DFT results

In the lab, BiTeI (P3m1) shows a formation enthalpy of -82.58 kJ/mol, or -0.2853 eV/atom (298 K, EMF data of Aliev and Babanly 2008). With DFT-LDA, we obtain for BiTeI (C2/m) (remark: doubtful: it includes the strain energy of another functional's geometry) a ΔE$_{f}$ of -0.45 eV/atom.
Calculations on Li2HfBr6 (R-3) with DFT (PBEsol) yield a V/N of 27.0 Å³/atom.
With HSE06 hybrid DFT, we obtain for trigonal Ge$_{3}$Si$_{2}$C (P3m1, trigonal) ((11-20)-plane biaxial strain: +0.8%) a N(E) within ~0.2 eV of E$_{F}$ of 0.043 states/eV per atom.
With PET-OMAD-S (machine-learned potential), we obtain for tetragonal ZrGaGe$_{2}$ (I4/mmm, tetragonal) a V/N of 17.1 Å³/atom.
Calculations on orthorhombic FeTaO$_{4}$ (iron orthotantalate) (F222, orthorhombic) with DFT (PBEsol) yield a ΔE$_{f}$ of -2.20 eV/atom.
Calculations on WAs2 (C2/m) (+0.5% biaxial strain in the (001) plane) with CHGNet 0.3.0 (machine-learned potential) yield a lowest optical-branch frequency at the BZ center (negative for an imaginary mode) of 71.99 cm^-1.
With optB88-vdW, we obtain for CsRb4I4Cl (Immm) (remark: doubtful: it includes the strain energy of another functional's geometry) a mixing enthalpy with respect to Immm CsRb$_{4}$I$_{5}$ and Immm CsRb$_{4}$Cl$_{5}$ of 12.23 meV/atom.
Calculations on orthorhombic CaAg$_{2}$SiS$_{4}$ (I222, orthorhombic) with HSE06 hybrid DFT yield a calculated density of 3.974 g/cm^3, a mean distance to the closest neighbouring atom of 2.323 Å, a lattice parameter a of 6.809 Å, a lattice constant b of 7.121 Å, a cell parameter along the c axis of 7.104 Å and a mean shortest distance from S to any other atom of 2.129 Å.
Measurements on SiC (phase not stated) at ambient pressure find a thermal conductivity of 5 W/(cm K). Calculations on orthorhombic SiC (carborundum) (Imm2, orthorhombic) (at a pressure of 10 GPa) with DFT (PBEsol) yield a lowest optical-branch frequency at the BZ center (negative for an imaginary mode) of 227.7 cm^-1, an average κ$_{L}$ at 300 K of 243.8 W/m-K and an orientation-averaged phonon thermal conductivity at 300 K for isotopically pure material of 265.5 W/m-K.
With HSE06 hybrid DFT, we obtain for tetragonal V$_{8}$Pd (I4/mmm, tetragonal) (at a pressure of 4.5 GPa) a N(E) within ~0.2 eV of E$_{F}$ of 0.706 states/eV per atom.
Calculations on hexagonal VWRuC (P-6m2, hexagonal) with SevenNet-l3i5 (machine-learned potential) yield a ΔE$_{f}$ of -0.19 eV/atom.
Calculations on cubic TiAuAl (F-43m, cubic) (at the lattice parameters of ZrAuAl) with DFT-LDA yield a theoretical bandgap of 0.65 eV.
With DFT (PBEsol), we obtain for BaCdAu2Zn (F222) a lattice parameter a of 6.221 Å, a lattice constant b of 6.229 Å, a cell parameter along the c axis of 12.15 Å, a calculated density of 10.01 g/cm^3, a mean distance to the closest neighbouring atom of 2.876 Å and a mean separation ⟨d⟩ between zinc and its 8 closest neighbors of 2.927 Å.
Calculations on KRbH2F4 (I422) with DFT (PBEsol) (remark: doubtful) yield a hole effective mass (harmonic mean over directions) of 4.889 m_0.
With SevenNet-0 (machine-learned potential), we obtain for cubic ScPdNi$_{4}$ (F-43m, cubic) (ε_[110] = -3%, uniaxial) (remark: without LO-TO splitting) an ω$_{max}$(Γ) of 343 cm^-1.
With DFT-LDA, we obtain for orthorhombic Br$_{3}$F (Cmc2$_{1}$, orthorhombic) (at a pressure of 6 GPa) (remark: without LO-TO splitting) an ω$_{max}$(Γ) of 289 cm^-1.
With HSE06 hybrid DFT, we obtain for hexagonal Sr$_{4}$Ta$_{2}$O$_{9}$ (P6$_{3}$/m, hexagonal) (at the lattice parameters of Ca$_{4}$Ta$_{2}$O$_{9}$) a lowest optical-branch frequency at the BZ center (negative for an imaginary mode) of -25.05 cm^-1.
With AFQMC, we obtain for Zn2STe (C2) an E$_{coh}$ per atom of 2.772 eV/atom.
Calculations on CaHOF (R3m) (+1.6% biaxial strain in the (0001) plane, other dimensions held) with vdW-DF3-opt2 yield a lowest optical-branch frequency at the BZ center (negative for an imaginary mode) of 226.5 cm^-1.
With DFT (PBEsol), we obtain for tetragonal Rb$_{2}$ZnF$_{4}$ (rubidium tetrafluorozincate) (I4/mmm, tetragonal) (at the lattice parameters of Rb$_{2}$CdF$_{4}$) (remark: doubtful: two programs disagree under PBEsol) a theoretical bandgap of 4.10 eV.
Calculations on ordered In₀.₂Ga₀.₂Al₀.₆N (Imm2, no. 44) with DFT (PBEsol) yield a direction-averaged n(0) of 2.356.
Calculations on rhombohedral In$_{3}$Al$_{4}$P$_{7}$ (R3m, rhombohedral) (at the lattice parameters of In$_{3}$Al$_{4}$As$_{7}$) with PET-OMat-S (machine-learned potential) yield a lowest optical-branch frequency at the BZ center (negative for an imaginary mode) of 38.48 cm^-1.
With r2SCAN+rVV10, we obtain for NaScPb2O6 (R3) a V/N of 13.1 Å³/atom.
With HSE06+D3(BJ), we obtain for ZrSn3Se8 (R-3m) a theoretical bandgap of 0.33 eV.